Simulation summary

Calculations on Cr2S3Se (space group P3m1, No. 156) with DFT (LDA) (remark: without LO-TO splitting) yield an ω_max(Γ) of 525 1/cm.
Calculations on RbAsCl3F (space group P1, No. 1) (under biaxial strain of -4.5% in the (001) plane, other dimensions fixed) with DFT-PBEsol (remark: without LO-TO splitting) yield an ω_max(Γ) of 591 1/cm.
With SevenNet-0 (machine-learned potential), we obtain for Ca2AuCuP2 (space group P-6m2, No. 187) (remark: without LO-TO splitting) an ω_max(Γ) of 310 1/cm.
Calculations on α-ZnCl2 with DFT-PBEsol (remark: without LO-TO splitting) yield an ω_max(Γ) of 303 1/cm.
With PET-MAD-S 1.6 (machine-learned potential), we obtain for AgHg2Ga (space group R3m, No. 160) (remark: without LO-TO splitting) an ω_max(Γ) of 142 1/cm.
Calculations on PtNiCuAl3 (space group P3m1) with EAM (force field) (remark: without LO-TO splitting) yield an ω_max(Γ) of 293 1/cm.
With DFT-PBEsol, we obtain for HfBC (space group P6_3/mmc, No. 194) (remark: without LO-TO splitting) an ω_max(Γ) of 846 1/cm.
With DFT-HSE06, we obtain for V3N2 (space group R-3c, No. 167) (remark: without LO-TO splitting) an ω_max(Γ) of 662 1/cm.
Calculations on ScNbCo4 (space group F-43m, No. 216) (biaxial ε∥ = +1%, (110) plane) with DFT-PBEsol (remark: without LO-TO splitting) yield an ω_max(Γ) of 344 1/cm.
Calculations on Ta2W3N5 (space group P-6m2, No. 187) with DFT-PBEsol (remark: without LO-TO splitting) yield an ω_max(Γ) of 564 1/cm.
With DFT-r2SCAN, we obtain for Au2ZnSiS4 (space group Pmn2_1, No. 31) (remark: without LO-TO splitting) an ω_max(Γ) of 515 1/cm.
With MACE-MPA-0+D3(BJ) (machine-learned potential), we obtain for Cs2SrMg2S4 (space group C2/m, No. 12) (biaxial ε∥ = -0.8%, (001) plane) (remark: without LO-TO splitting) an ω_max(Γ) of 361 1/cm.
Calculations on Sn3O4 (space group P2_1/c, No. 14) (under uniaxial strain of +1% in the [001] direction) with rVV10 (remark: without LO-TO splitting) yield an ω_max(Γ) of 651 1/cm. Measurements on Sn3O4 (monoclinic, P21/c) find a highest zone-centre phonon of 700 cm⁻¹ (film, 295 K, Raman).
Calculations on SrPbTeO6 (space group P312, No. 149) ([0001]–[11-20] shear strain: +1.5%) with DFT-PBEsol (remark: without LO-TO splitting) yield an ω_max(Γ) of 651 1/cm.
With DFT-PBEsol, we obtain for MgCdSSe (space group P3m1, No. 156) (under 2 GPa) (remark: without LO-TO splitting) an ω_max(Γ) of 334 1/cm.
With DFT-r2SCAN, we obtain for Sr2SiGeO6 (space group Fm-3m, No. 225) (remark: without LO-TO splitting) an ω_max(Γ) of 825 1/cm.